Computed values

Crystal & Space group & Case & Method & Remark & Result & measured \\
\hline
ordered Zr0.25Ti0.75Si & Pm, No. 6 & - & DFT (PBEsol) & - & elastic Debye temperature 615.2 K & - \\
La3Mg2Ga & P-3m1 & on the lattice of La3In2Ga & HSE06 hybrid DFT & without LO-TO splitting & top optical phonon 207 cm-1 & - \\
Ra2MgF6 & I4/mmm, No. 139 & - & PET-MAD-S 1.6 (machine-learned potential) & without LO-TO splitting & top optical phonon 499 cm-1 & - \\
PtSe2O8 & C2/m & - & optB88-vdW & doubtful: it includes the strain energy of another functional's geometry & energy of formation -0.49 eV/atom & - \\
RhSn2 & I4/mcm & - & r2SCAN meta-GGA & - & volume 19.7 Å³/atom & volume = 19.25 Å³/atom (diffraction) \\
FeSi-type RuSi & P213 & -1% biaxial strain in the (111) plane & r2SCAN meta-GGA & - & energy relative to the unstrained cell 4.058 meV/atom; mean in-plane stress, positive in tension -4.865 GPa & - \\
ZnCd2Al3Bi3Se3 & Cm, No. 8 & - & r2SCAN meta-GGA & doubtful: two programs disagree under PBEsol & energy of formation -0.40 eV/atom & - \\
Ba2ZrSnO6 & Fm-3m, No. 225 & - & r2SCAN meta-GGA & - & lowest optical phonon at the zone centre (negative if imaginary) 78.82 cm⁻¹ & - \\
nitrogen & C2/c, No. 15 & pressure: 2 GPa & SevenNet-0+D3(BJ) (machine-learned potential) & - & volume 16.3 Å³/atom & - \\
anti-CdI2-type tantalum hemicarbide & - & (11-20) biaxial strain, ε = +1.6% & DFT-LDA & doubtful & mean Fermi velocity 3.739 10⁵ m/s & - \\
indium(III) antimonide & Cmcm, No. 63 & (010) biaxial strain, ε = +3.6% & HSE12s & - & density of states within about 0.4 eV of the Fermi level 0.362 states/eV per atom; energy relative to the unstrained cell 15.90 meV/atom; mean in-plane stress, positive in tension 2.171 GPa & - \\
In2GaAlSb4 & P-4m2 & - & r2SCAN meta-GGA & without LO-TO splitting & top optical phonon 316 cm-1 & - \\